DFT results

## half-Heusler VCoSb, W_V defect, 1 out of 8
GGA-PBEsol results
lattice parameter a: 5.767 Å
average distance from the dopant site to its 4 nearest neighbors: 2.425 Å
volume change per atom: 1.053 %

## Al (Fm-3m), (111) surface, 11.5 Å film
WC results
density of electronic states g(E) within roughly 0.2 eV on either side of the Fermi level: 0.421 states/eV per atom

## CoAu(110) surface (P4/mmm), 5.9 Å thick
r²SCAN results
magnetic moment: 1.0 μ_B/atom

## tetragonal rutile SnO2(001) surface, 6.4 Å thick
GGA-PBEsol results
electron affinity χ: 6.1 eV
experiment: SnO2 (P42/mnm): electron affinity = 4.8 eV

## ordered Hf0.5Ti0.5O2 (P2/c)
r²SCAN results
remark: doubtful: it includes the strain energy of another functional's geometry
formation energy per atom: -3.6 eV per atom
experiment: HfTiO4 (orthorhombic alpha-PbO2 type, disordered, Pbcn): formation enthalpy = -2034 kJ/mol, or -3.513 eV/atom (powder, 298 K, oxide-melt solution calorimetry with tabulated oxide enthalpies)

## andalusite (Al2SiO5), Zn_Al defect (5-fold site), 1 out of 8
GGA-PBE results
lattice parameter a: 7.946 Å
lattice parameter b: 8.003 Å
cell parameter along the c axis: 5.655 Å
average distance from the dopant site to its 5 nearest neighbors: 1.966 Å
volume change per atom: 1.909 %

## Sb2Se3 (Pnma), sheet, 1 layer
PBE+D3(BJ) results
electron affinity χ: 4.3 eV
experiment: Sb2Se3 (Pnma): electron affinity = 4.15 eV

## BaSrCa2Nb4O12 (I4mm)
LDA results
remark: doubtful: it includes the strain energy of another functional's geometry
formation energy per atom: -3.2 eV per atom

## HfO2 (Pca21), (100) surface, 7.9 Å film
PW91 results
remark: doubtful: it includes the strain energy of another functional's geometry
surface energy σ: 1.2 J m-2

## ordered MoS1.25Se0.75 (P3m1), V_S^{×} defect (site 5 of 5), 36-atom supercell, referenced to the pure elements
PET-OMat-S (machine-learned potential) results
remark: doubtful: it includes the strain energy of another functional's geometry
E_f: 3.0 eV

## CrI2Cl, isolated sheet
WC results
electron affinity χ: 4.7 eV

## Pd12ZrGe2Si3 (P-6)
GGA-PBEsol results
remark: doubtful: it includes the strain energy of another functional's geometry
formation energy per atom: -0.7 eV per atom

## monoclinic Li2SO4(100) surface, 8.1 Å thick
r²SCAN results
surface energy σ: 0.3 J m-2

## CoNiGeSi (Pmm2)
PET-OMat-S (machine-learned potential) results
remark: doubtful: it relaxed to a cell whose proportions differ from the given one's by over 8%
softest optical mode frequency at q = 0 (negative if unstable): 143.1 1/cm

## Ti3Te2SSe3, isolated sheet
PET-OMat-S (machine-learned potential) results
remark: doubtful: the cell and its end members may not have kept one structure
mixing energy relative to isostructural TiSSe and TiTeSe sheets: 7.310 meV/atom

## GaAl5P2As4(010) surface (Cm), 12.0 Å thick
MACE-MPA-0+D3(BJ) (machine-learned potential) results
surface energy σ: 1.0 J m-2

## Ga2ScAlO6 (P1)
GGA-PBEsol results
electron band mass: 0.35 m0

## MnO2 (P42nm), neutral Mn vacancy, 36-atom cell
GGA-PBE results
remark: doubtful
net spin magnetic moment per cell: 0.123 μ_B
largest local spin magnetic moment μ_spin: 2.467 μ_B

## ordered PtGe0.5Si0.5 (Pmc21), Si_Ge^{×} defect, 32 atoms/cell
GGA-PBEsol results
density of electronic states g(E) within roughly 0.4 eV on either side of the Fermi level: 0.263 states/eV per atom

## WMoTe4 (P-3m1)
GGA-PBE results
theoretical widest DOS gap near the Fermi level EF: 0.711 eV
theoretical energy gap between occupied and unoccupied states: 0.711 eV

## Heusler Co2MnGa (Fm-3m), (110) surface, 4.0 Å film
GGA-PBEsol results
E_vac − EF: 4.7 eV

## WAsBr (P63mc)
r2SCAN+rVV10 results
remark: doubtful: it includes the strain energy of another functional's geometry
formation energy per atom: -0.1 eV per atom

## CrO3 (Ama2), V_Cr^{×} defect, 32 atoms/cell
r2SCAN+rVV10 results
mean radial displacement of the defect's first coordination shell (positive outward): -0.292 Å
greatest distance moved by any host atom: 1.019 Å

## Pt3CuAl4 (R3), Cd_Al defect (next to 2 Cu and 5 Pt), doped with 25% cadmium
GGA-PBE results
remark: doubtful: the average over energy may be far from the value at the Fermi level itself, and can even change the other way
density of electronic states g(E) within roughly 0.4 eV on either side of the Fermi level: 0.239 states/eV per atom